NaTbP4O12 (P21/c): calculated and measured properties

Volume
- calculated, r2SCAN: 12.63 Å³/atom
- measured: 12.68 Å³/atom (296 K, diffraction)